Simulation summary

tetragonal Ag5 Hf1 in P4/mmm; TM; density of states within about 0.2 eV of the Fermi level: 0.555 states/eV per atom
tetragonal Mo2B in I4/mcm; r²SCAN; density of states within about 0.2 eV of the Fermi level: 0.648 states/eV per atom
TiWNiAl5 in P2; PBEsol; density of states within about 0.2 eV of the Fermi level: 0.601 states/eV per atom
trigonal Ga2 Mg3 Pd4 in P-3m1, +2.4% (0001) biaxial strain, out-of-plane dimension fixed; SOGGA (remark: doubtful); density of states within about 0.2 eV of the Fermi level: 0.377 states/eV per atom; energy relative to the unstrained cell: 15.01 meV/atom
monoclinic Nb2 Se3 in P2_1/m, +3.6% (100) biaxial strain, out-of-plane dimension fixed; r²SCAN+SOC; density of states within about 0.2 eV of the Fermi level: 0.514 states/eV per atom
TiVMo2N4 in P3m1; rSCAN; density of states within about 0.2 eV of the Fermi level: 0.461 states/eV per atom
AuInSTe in R3m; HSE06; density of states within about 0.2 eV of the Fermi level: 0.195 states/eV per atom
hexagonal Pd1 Y8 in P-62m; LDA; density of states within about 0.2 eV of the Fermi level: 1.347 states/eV per atom
tetragonal Co2 Ga1 Ir2 Ti2 Zn1 in P-4m2; vdW-DF-C09; density of states within about 0.2 eV of the Fermi level: 0.472 states/eV per atom; spin polarisation near the Fermi level: 56.99 %; largest spin moment on one atom: 0.492 μB
YFeB in P4/nmm, +3% biaxial strain in the (001) plane, other dimensions held; MS1 (remark: doubtful: it relaxed to a cell whose proportions differ from the given one's by over 8%); density of states within about 0.2 eV of the Fermi level: 0.551 states/eV per atom; spin polarisation near the Fermi level: -14.69 %; largest spin moment on one atom: 1.615 μB; energy relative to the unstrained cell: 24.75 meV/atom; mean in-plane stress, positive in tension: 7.640 GPa
rhombohedral Pt1 Te4 W1 in R-3m; r²SCAN+rVV10; density of states within about 0.2 eV of the Fermi level: 0.342 states/eV per atom
B2 TiRu in Pm-3m, +0.75% uniaxial strain along [111]; HSE06 (remark: doubtful: the run may have ended in a false, metastable or unconverged electronic or spin state); density of states within about 0.2 eV of the Fermi level: 0.148 states/eV per atom
Sr3Cu2O5 in Immm; PBEsol; density of states within about 0.2 eV of the Fermi level: 0.233 states/eV per atom
hexagonal Cr2 Mo1 N4 V1 in P-6m2; vdW-DF2; density of states within about 0.2 eV of the Fermi level: 0.578 states/eV per atom
V7Mo in P4/mmm, on the lattice of Nb7Mo; r²SCAN+SOC; density of states within about 0.2 eV of the Fermi level: 2.105 states/eV per atom
rhombohedral Ba1 Ir1 La2 in R-3m, +1% (0001) biaxial strain, out-of-plane dimension fixed; r²SCAN+SOC; density of states within about 0.2 eV of the Fermi level: 0.889 states/eV per atom; mean Fermi velocity: 2.911 10⁵ m/s; energy relative to the unstrained cell: 1.623 meV/atom; mean in-plane stress, positive in tension: 0.649 GPa
tetragonal Ba2 Mn3 O2 Sb2 in I4/mmm; PBEsol; density of states within about 0.2 eV of the Fermi level: 0.481 states/eV per atom; spin polarisation near the Fermi level: 0.30 %; largest spin moment on one atom: 3.788 μB; vs measured: ordered moment = 3.56 μB (single crystal, for Mn, 6 K, single-crystal neutron diffraction)
tetragonal Ag1 Cu5 P1 in P4/mmm, +4.5% shear deformation between [110] and [001]; LDA; density of states within about 0.2 eV of the Fermi level: 0.326 states/eV per atom; energy relative to the unstrained cell: 4.012 meV/atom; shear stress: 2.148 GPa
cubic Al2 Lu6 O1 in Fm-3m; r²SCAN; density of states within about 0.2 eV of the Fermi level: 0.799 states/eV per atom
monoclinic Ni3 Pd1 Sn3 in Cm; r²SCAN; density of states within about 0.2 eV of the Fermi level: 0.525 states/eV per atom
γ-Cu3Sn in Fm-3m, under an applied pressure of 12 GPa; PBEsol+D3(BJ); density of states within about 0.2 eV of the Fermi level: 0.192 states/eV per atom; mean Fermi velocity: 13.32 10⁵ m/s
Ti3Pb in I4/mmm; MS-PBEl; density of states within about 0.2 eV of the Fermi level: 1.162 states/eV per atom; mean Fermi velocity: 2.392 10⁵ m/s
hexagonal Lu3 O1 in P6_3/mcm; PBEsol; density of states within about 0.2 eV of the Fermi level: 0.905 states/eV per atom; shear modulus (Hill average): 48.06 GPa; Young's modulus (Hill average): 119.1 GPa; elastic constant C11: 134.6 GPa; elastic constant C12: 53.18 GPa; elastic constant C13: 39.78 GPa
hexagonal C2 Si1 Sn1 Ti4 in P-6m2, +0.5% strain applied along the [11-20] axis; r²SCAN; density of states within about 0.2 eV of the Fermi level: 0.395 states/eV per atom; energy relative to the unstrained cell: 0.260 meV/atom; uniaxial stress, positive in tension: 1.272 GPa